Computed values

compound & space group & expt. & functional & result \\
\hline
strontium indium arsenide Sr$_{3}$InAs$_{3}$ & #62 & - & r2SCAN & mean atomic volume 29.7 Å³ per atom \\
SbSBr & Pnma & band gap = 2.22 eV, density = 4.94 g/cm³ (298 K, X-ray) & HSE06+D3 & computed E$_{g}$^dir 2.55 eV; theoretical density 5.13 g/cm3; E$_{compound}$ − E$_{competing}$ phases -42 meV/atom \\